{"compound": "barium magnesium arsenide Ba3Mg2As4", "space_group": "C2/m", "method": "SOGGA", "average volume per atom [Å^3/atom]": 28.4}
{"compound": "wurtzite ZnS", "space_group": "P63mc", "system": "-1.6% uniaxial strain along [11-20]", "method": "PBEsol", "average volume per atom [Å^3/atom]": 19.1, "expt.": "unstrained ZnS (P63mc): volume 19.81 Å³/atom (diffraction)"}
{"compound": "rock-salt ScSe", "space_group": "Fm-3m", "method": "r2SCAN-L", "average volume per atom [Å^3/atom]": 20.3, "expt.": "volume 20.09 Å³/atom (diffraction)"}
{"compound": "TaNbAsP", "space_group": "Pc", "system": "+0.5% biaxial strain in the (010) plane", "method": "SOGGA", "average volume per atom [Å^3/atom]": 16.3}
{"compound": "YPtGe3", "space_group": "I4mm", "method": "r2SCAN", "average volume per atom [Å^3/atom]": 19.4}
{"compound": "niobium zinc tin carbide Nb4ZnSnC2", "space_group": "P-6m2", "method": "N12", "average volume per atom [Å^3/atom]": 14.8}
{"compound": "InBPSb", "space_group": "R3m", "method": "r2SCAN", "average volume per atom [Å^3/atom]": 21.6}
{"compound": "potassium calcium bismuth iodide KCaBiI6", "space_group": "P312", "system": "+1.6% biaxial strain in the (0001) plane", "method": "r2SCAN", "average volume per atom [Å^3/atom]": 47.4}
{"compound": "BAl3P2Sb2", "space_group": "Cm", "method": "PBEsol", "average volume per atom [Å^3/atom]": 21.7}
{"compound": "full-Heusler VFe2Ga", "method": "SCAN", "average volume per atom [Å^3/atom]": 11.2}
{"compound": "CdZn4S3Te2", "space_group": "R3m", "system": "-0.75% biaxial strain in the (11-20) plane", "method": "HISS", "average volume per atom [Å^3/atom]": 23.9}
{"compound": "ScHfMo4", "space_group": "F-43m", "system": "at 2.5 GPa", "method": "HSE06", "average volume per atom [Å^3/atom]": 17.6}
{"compound": "NbVRu2 intermetallic", "space_group": "P4/mmm", "method": "LDA", "average volume per atom [Å^3/atom]": 14.2}
{"compound": "strontium calcium gold antimonide SrCaAuSb", "space_group": "F-43m", "system": "-0.75% uniaxial strain along [100]", "method": "LDA", "average volume per atom [Å^3/atom]": 26.2}
{"compound": "Li2HgSiS2Se2", "space_group": "Fmm2", "method": "PET-MAD-S 1.6+D3(BJ) (machine-learned potential)", "average volume per atom [Å^3/atom]": 21.8}
{"compound": "cesium silver copper telluride Cs2AgCuTe2", "space_group": "Amm2", "method": "PBEsol", "average volume per atom [Å^3/atom]": 34.4}
{"compound": "TaMoSiC3", "space_group": "P3m1", "method": "r2SCAN", "average volume per atom [Å^3/atom]": 12.4}
{"compound": "V5Pt3 intermetallic", "space_group": "P-4m2", "method": "PET-MAD-S 1.6 (machine-learned potential)", "average volume per atom [Å^3/atom]": 14.0}
{"compound": "rubidium indium bismuth iodide Rb2InBiI6", "space_group": "R3", "system": "at 1 GPa", "method": "HISS+SOC", "remark": "doubtful: this method may have relaxed the cell to another structure than the given one", "average volume per atom [Å^3/atom]": 44.0}
{"compound": "BaMn2Bi2 intermetallic", "space_group": "I4/mmm", "system": "at 2 GPa", "method": "BEEF-vdW", "average volume per atom [Å^3/atom]": 28.7}
{"compound": "NbTe2IBr", "space_group": "P-1", "method": "HSE06+D3(BJ)", "average volume per atom [Å^3/atom]": 28.4}
{"compound": "Lu2O2HF", "space_group": "R3m", "method": "PBE0-1/3", "average volume per atom [Å^3/atom]": 12.2}
{"compound": "CsCl3", "space_group": "R-3m", "method": "r2SCAN", "average volume per atom [Å^3/atom]": 32.3}
{"compound": "calcium silver germanide Ca3Ag2Ge", "space_group": "P4/mmm", "method": "MACE-MPA-0 (machine-learned potential)", "average volume per atom [Å^3/atom]": 25.2}
{"compound": "TiMoRu3Co3", "space_group": "P4mm", "method": "mBEEF", "average volume per atom [Å^3/atom]": 12.5}
{"compound": "Fr2K2OCl2", "space_group": "I4/mmm", "method": "PBEsol", "average volume per atom [Å^3/atom]": 33.3}
{"compound": "TaWMo2", "space_group": "Cmmm", "method": "HISS", "average volume per atom [Å^3/atom]": 16.0}
{"compound": "Pb3Sn3Se2Te4", "space_group": "C2/m", "method": "LDA", "average volume per atom [Å^3/atom]": 29.6}
{"compound": "C2HgN2S2", "space_group": "C2/m", "method": "PET-OMAD-S+D3(BJ) (machine-learned potential)", "average volume per atom [Å^3/atom]": 18.2, "expt.": "volume 20.12 Å³/atom (diffraction)"}
{"compound": "aluminum selenide AlSe", "space_group": "R3m", "method": "rev-vdW-DF2", "average volume per atom [Å^3/atom]": 25.2}
{"compound": "Ti3S3Se2Te", "space_group": "R3", "system": "at 1 GPa", "method": "vdW-DF-C09", "average volume per atom [Å^3/atom]": 20.4}
{"compound": "magnesium beryllium zinc telluride MgBeZn2Te4", "space_group": "R3m", "system": "-0.8% biaxial strain in the (10-10) plane", "method": "r2SCAN", "average volume per atom [Å^3/atom]": 28.0}